| crystal | space group | case | theory | remark | result | experiment |
|---|---|---|---|---|---|---|
| MgRuIrSn | F-43m | - | DFT (PBEsol) | - | formation energy -0.28 eV per atom | - |
| L12 Fe3Al | Pm-3m | Pd substituting for Fe, 4.17% Pd | DFT (PBEsol) | - | density of states within about 0.4 eV of the Fermi level 0.754 states/eV per atom; spin polarisation near the Fermi level -27.23 %; net spin moment of the cell 52.16 μB; largest spin moment on one atom 2.327 μB | - |
| Ba<sub>4</sub>Mg<sub>3</sub>ZnGe<sub>4</sub> | Imm2 | - | DFT (PBEsol) | - | density of states within about 0.4 eV of the Fermi level 0.297 states/eV per atom; energy of mixing from BaZnGe and BaMgGe in the P63/mmc structure 12.02 meV/atom | - |
| CaPt<sub>3</sub>Ga<sub>2</sub> | P6/mmm | - | hybrid DFT (HSE06) | - | volume 17.8 Å³ per atom | - |
| Au3InSb2 | I4/mmm | (100) surface, 4.0 Å film | DFT (r2SCAN) | - | surface energy 0.45 J/m² | - |
| HfNb<sub>2</sub>VC<sub>4</sub> (100) surface | I4/mmm | 8.9 Å thick film | DFT (PBEsol) | - | density of states within about 0.2 eV of the Fermi level 0.315 states/eV per atom | - |
| Cu<sub>3</sub>Ge | P6<sub>3</sub>/mmc | neutral Ge-site vacancy, Cu-rich case, periodic cell with 24 atoms | DFT (r2SCAN) | - | formation energy 1.02 eV | - |
| NaAuPbTe2 | P-1 | Sc substituting for Pb, 1 in 6 | DFT (PBEsol) | - | computed widest gap near the Fermi level 0.812 eV; computed gap between filled and empty levels 0.000 eV | - |
| BaMgAu<sub>2</sub>Zn (100) surface | I-4m2 | 4.3 Å thick film | DFT-LDA | doubtful: it includes the strain energy of another functional's geometry | surface energy 1.06 J/m² | - |
| Zr<sub>2</sub>AlC | R-3m | neutral Zr-on-Al antisite, 28-atom supercell | DFT (r2SCAN) | - | density of states within about 0.4 eV of the Fermi level 0.476 states/eV per atom | - |
| PdNi<sub>2</sub>P | - | (010) slab, ~8 Å thick, indexed on the ordered crystal's axes, outermost Pd replaced by Pt | DFT (r2SCAN) | - | density of states within about 0.2 eV of the Fermi level 0.578 states/eV per atom | - |
| BaAg<sub>2</sub>SiSe<sub>2</sub>Te<sub>2</sub> | C2 | Bi replacing Se, 1 out of 8 | SCAN+rVV10 | - | computed widest gap near the Fermi level 0.478 eV; computed gap between filled and empty levels 0.000 eV | - |
| In<sub>2</sub>GaSb<sub>3</sub> | P3m1 | Ge replacing Sb (site 4 of 6), 1 out of 18 | hybrid DFT (HSE06) | - | computed gap between filled and empty levels 0.000 eV | - |
| ReMo3WS10 | Cm, no. 8 | - | rVV10 | - | formation energy -0.83 eV per atom | - |
| In<sub>7</sub>As<sub>2</sub>Sb<sub>5</sub> | C2/m | - | hybrid DFT (HSE06) | - | density of states within about 0.4 eV of the Fermi level 0.440 states/eV per atom | - |
| Ga4Se3S | Pmc21 | As substituting for Se (site 3 of 3), 1 in 12 | PET-OMAD-S+D3(BJ) (machine-learned potential) | - | substitution energy 1.31 eV | - |
| BaPd<sub>2</sub>PSb | Fmmm | S replacing P, 1 out of 6 | DFT-LDA | - | density of states within about 0.4 eV of the Fermi level 0.440 states/eV per atom | - |
| Pd<sub>2</sub>Cu<sub>7</sub> | P-31m | - | MEAM (force field) | without LO-TO splitting | highest zone-center phonon frequency 233 cm⁻¹ | - |
| rutile GeO<sub>2</sub> | P4<sub>2</sub>/mnm | Br replacing O, 1 out of 16 | r²SCAN+rVV10 | - | substitution energy 7.46 eV | - |
| InGa<sub>4</sub>N<sub>5</sub> | Cm | - | GW (G0W0 from r²SCAN) | - | computed widest gap near the Fermi level 2.144 eV; computed gap between filled and empty levels 2.144 eV | InGa4N5 (alloy, P63mc): band gap 2.66 eV (film, 45 nm, band-edge photoluminescence peak) |
| HfZr2Ag | - | (110) film, about 9 Å thick, with Ti for the outermost Zr | DFT (r2SCAN) | - | density of states within about 0.2 eV of the Fermi level 0.904 states/eV per atom; spin polarisation near the Fermi level 41.14 %; largest spin moment on one atom 1.377 μB | - |
| Sn<sub>3</sub>TeSe<sub>3</sub> | P2<sub>1</sub>/m | - | r²SCAN+rVV10 | doubtful: it includes the strain energy of another functional's geometry | formation energy -0.34 eV per atom | - |
| Na<sub>2</sub>LaYTeS<sub>3</sub> | Pm | - | optB88-vdW | doubtful | hole mass (harmonic mean over directions) 0.646 m_e | - |
| VNiP | P-62m | neutral Ni vacancy, 27-atom cell | HISS | - | density of states within about 0.4 eV of the Fermi level 0.334 states/eV per atom | - |
| TiNiSi<sub>4</sub> | C2/m | - | HISS | - | density of states within about 0.4 eV of the Fermi level 0.214 states/eV per atom | - |
| NiAuSnSb | - | (11-20) slab, ≈10-Å-thick layer, indices in the ordered crystal's lattice basis | hybrid DFT (HSE06) | - | computed band gap 0.00 eV | - |
| SrPSe<sub>3</sub> | P2<sub>1</sub>/c | S replacing Se (site 2 of 3), 1 out of 24 | hybrid DFT (HSE06) | - | computed widest gap near the Fermi level 3.241 eV; computed gap between filled and empty levels 3.241 eV | - |
| Ba<sub>2</sub>ZrSnO<sub>6</sub> | I4/mmm | S replacing O, 1 out of 18 | BLYP | doubtful: it includes the strain energy of another functional's geometry | substitution energy 3.74 eV | - |
| MgHg<sub>3</sub>Te<sub>4</sub> (11-20) surface | R3m | 6.9 Å thick film | HSEsol | - | computed band gap 1.65 eV | - |
| Cs<sub>2</sub>K<sub>2</sub>Na<sub>4</sub>Te<sub>3</sub>Se | Pm | - | DFT-LDA | doubtful: it includes the strain energy of another functional's geometry | energy of mixing from CsKNa2Te2 and CsKNa2Se2 in the P21/m structure 10.71 meV/atom | - |
| Mg<sub>2</sub>GeO<sub>4</sub> | Pnma | - | PBE0 | - | computed band gap 6.18 eV | Mg2GeO4 (spinel, Fd-3m): optical gap 5.1 eV (film, spectroscopic ellipsometry) |
| ZrTaAlC (10-10) surface | P6<sub>3</sub>mc | 10.9 Å thick film | HSE12s | doubtful: it includes the strain energy of another functional's geometry | surface energy 2.90 J/m² | - |